1. ordered In0.25Ga0.75As0.75P0.25 [Pm]: r²SCAN+rVV10 volume 23.2 Å³ per atom
2. AlLuBr6 [C2]: LDA mean electron mass 0.60 electron masses
3. Eu2Au4ZnGaIn2 [C222]: HISS calculated band gap 0.00 eV
4. ordered PbS0.8Se0.2 [I4/mmm]: HSE06 calculated band gap 0.79 eV
5. Pt3Ti3Ge2Si [P3m1]: SCAN+rVV10 calculated smallest direct gap 1.617 eV
6. L12 InPt3 [Pm-3m]: vdW-DF3-opt1 volume 16.1 Å³ per atom [experimental value: volume = 15.86 Å³/atom (diffraction)]
7. CrMgSr2O6 [I4/m]: GGA-PBEsol (remark: without LO-TO splitting) top optical phonon 772 cm⁻¹
8. BiIn2YSeS3 [Pm]: r²SCAN energy of formation -1.01 eV per atom
9. ordered Sr0.2Ca0.8O [C2/m], +1.6% biaxial strain in (001), no Poisson relaxation: GGA-PBEsol lowest optical phonon at the zone centre (negative if imaginary) 125.2 cm⁻¹, mean electronic relative permittivity 3.853, long-wavelength refractive index (mean over directions) 1.963
10. Mo3N [R-3c]: r²SCAN energy of formation -0.21 eV per atom
11. Zr3Au2In [P4/mmm]: PET-OMat-S (machine-learned potential) volume 20.6 Å³ per atom
12. Na3TeF [Pm-3m], -0.8% equibiaxial strain in (001): HSE06 (remark: without LO-TO splitting) top optical phonon 247 cm⁻¹
13. Na2PoI6 [I4/m]: GGA-PBEsol (remark: without LO-TO splitting) top optical phonon 149 cm⁻¹
14. TaLuO4 [Cmc21]: HSEsol volume 12.8 Å³ per atom [experimental value: TaLuO4 (P2/c): volume = 11.92 Å³/atom (diffraction)]
15. Pd3Pt3Ag2 [C2/m]: HSE06 volume 15.5 Å³ per atom
16. AuIrTi4 [P4/mmm]: GGA-PBEsol lattice constant a 3.026 Å, lattice constant c 10.34 Å, density 10.18 g/cm³, mean distance to the nearest neighbour 2.724 Å
17. L12 Pd3Ti [Pm-3m], -1.5% [111] uniaxial strain: r²SCAN (remark: doubtful: the average over energy may be far from the value at the Fermi level itself, and can even change the other way) density of states within about 0.2 eV of the Fermi level 0.502 states/eV per atom, mean Fermi velocity 2.290 10⁵ m/s
18. ordered ScZn2Al0.5Ga1.5 [C222]: GGA-PBEsol bulk modulus 90 GPa
19. ordered LiIn0.5Al0.5Se2 [I-4]: AM05 (remark: doubtful: it includes the strain energy of another functional's geometry) energy of formation -0.94 eV per atom
20. Al4SeS3H4 [P1]: HSE06+D3(BJ) energy of formation -0.64 eV per atom
21. ordered AlP0.8Sb0.2 [I-4]: LDA (remark: doubtful: it includes the strain energy of another functional's geometry) energy of formation -0.52 eV per atom
22. BiNaF4 [I41/amd]: r²SCAN mean electron mass 1.09 electron masses
23. ordered Rb2Te0.5Se0.5 [P4/mmm]: HISS+SOC lowest optical phonon at the zone centre (negative if imaginary) 47.48 cm⁻¹
24. NiAs-type ScTe [P63/mmc]: LDA energy of formation -1.28 eV per atom